## ordered NaBr0.2Cl0.8 (R-3m)
Boltzmann equation in r2SCAN results
r2SCAN BTE coherent share of κ_lat at 300 K: 13 %
orientationally averaged κ_lat at 300 K from r2SCAN: 2.54 W/(m K)
κL anisotropy (max/min) at 300 K from the r²SCAN phonon BTE: 1.43
minimum principal component of κph(300 K) from the BTE at the r²SCAN level: 1.97 W/(m K)
mean phonon Γ/ω at 300 K (r2SCAN BTE): 3.9 %

## L12 scandium trialuminide
phonons alone in PBEsol, at 300 K results
electron mean free path λ (300 K): 22.0 nm

## merwinite (tricalcium magnesium disilicate)
r2SCAN meta-GGA results
V/N: 11.7 Å³/atom
expt.: volume 11.68 Å³/atom (diffraction)

## OsRuSi2 (Fm-3m), wavelength: 633, thickness: 10
GGA-PBEsol results
CIELAB yellow-blue coordinate b*: -5
CIELAB chroma C*ab: 5
α_sol (flat surface): 47 %
T_vis (daylight, 10 nm thick film): 33 %
spectral bandwidth of optical hyperbolicity: 0.00 eV
variation of reflectance R with polarisation at 633 nm: 0 points

## PtMgLi2 (F-43m)
GGA-PBE results
crystal density: 6.24 g/cc
E_hull (compound itself excluded from the hull): 0 meV atom⁻¹
atomization energy per atom: 3.09 eV per atom
density of states at the Fermi level: 0.31 per eV per atom

## lutetium tellurate (P4_2/mnm)
HSE06, of the electrons alone, at long wavelengths results
n_max − n_min: 0.082
optical refractive index: 1.895

## formonitrile (Imm2)
HSE06 hybrid DFT results
calculated VBM–CBM gap: 7.95 eV

## NbOCl3·H2O (P2_1/m)
PBE0 results
calculated Eg^dir: 5.24 eV
crystal density: 2.29 g/cc

## sodium cadmium orthophosphate (Pnma)
r2SCAN+rVV10 results
total magnetic moment per atom: 0.00 μB per atom

## Li5NBr2 (Immm)
r2SCAN meta-GGA results
formation energy from the elements: -1.12 eV per atom

## CsIrS2 (P63/mmc)
r2SCAN meta-GGA results
minimum frequency of the Γ-point optical and cell-doubling zone-boundary phonons (r2SCAN): 24 cm^-1

## Be2OsC6N6 (Immm)
r2SCAN+rVV10 results
remark: without LO-TO splitting
highest Γ-point phonon frequency: 2270 cm^-1

## YBrCl4 (P2_1), without spin polarization
r2SCAN+rVV10 results
V/N: 25.6 Å³/atom

## RbNaTa2O6 (Pmm2)
r2SCAN meta-GGA results
crystal density: 7.38 g/cc
atomization energy per atom: 6.33 eV per atom

## NH4Li2Be2F7 (Pnma)
r2SCAN+rVV10 results
formation energy from the elements: -2.51 eV per atom

## Pb2CsF5 (I4/mmm)
the Bethe-Salpeter equation (on r2SCAN's bands) results
BSE binding energy of the lowest singlet exciton: 0.563 eV
first bright exciton energy above S1: 0.000 meV
total oscillator strength f_tot of the first bright exciton: 5.59 per nm³
first bright exciton's oscillator strength in its most strongly absorbed polarisation: 8.4 per nm³
exciton singlet–triplet splitting: 244.9 meV